Computed values

Task: estimate the vdW-DF2 result for Cr$_5$Ge$_3$ (I4/mcm).
Answer: formation energy 0.24 eV/atom

Task: estimate the r²SCANh result for Bi$_2$CdS$_4$ (C2/m).
Answer: computed least direct gap 2.40 eV

Task: estimate the HSE06+D3 result for Li$_2$In$_2$GeS$_6$ (Cc).
Answer: volume 21.4 Å³/atom
In experiments on it, the volume is 22.29 Å³/atom (296 K, diffraction).

Q: What does PBEsol give for tetragonal TlSe?
A: The formation energy is -0.25 eV/atom.
Measurements on it find a formation enthalpy of -14.57 kcal/mol, or -0.3159 eV/atom (298 K).

Task: estimate the r²SCAN+rVV10, corrected for spin-orbit coupling result for Bi$_2$Ga$_4$O$_9$ (Pbam).
Answer: formation energy -1.84 eV/atom

Task: estimate the vdW-DF2 result for BaMgF$_4$ (Cmc2$_1$).
Answer: volume 15.4 Å³/atom
As measured, it has a volume of 14.43 Å³/atom (10 K, diffraction).

Task: estimate the BLYP result for hexagonal InN.
Answer: longitudinal speed of sound 5.30 km/s, transverse speed of sound 2.91 km/s and Debye temperature 378 K
In the lab, InN (P63mc) shows a Debye temperature of 660 K (298 K).

Task: estimate the r²SCAN result for cubic SrF2 (Fm-3m).
Answer: formation energy -4.24 eV/atom
Experimentally, it has a formation enthalpy of -289 kcal/mol (298 K).

Q: What does r²SCANh give for rutile NiF$_2$ (P4$_2$/mnm)?
A: The volume is 11.0 Å³/atom.
In experiments on it, the volume is 11.11 Å³/atom (diffraction).

Q: What does revPBE give for B1 RbH?
A: The volume is 29.7 Å³/atom.
When it is measured, the volume is 27.50 Å³/atom (diffraction).

Q: What does PBE+D3 give for CsCl-type TiFe?
A: The volume is 12.4 Å³/atom.
Experiment gives it a volume of 13.18 Å³/atom (diffraction).

Task: estimate the vdW-DF2 result for ZnSeO$_3$ (Pbca).
Answer: formation energy -1.19 eV/atom
In experiments on ZnSeO3 (α), the formation enthalpy is -1.32 eV/atom (single crystal, 298.15 K, solution calorimetry).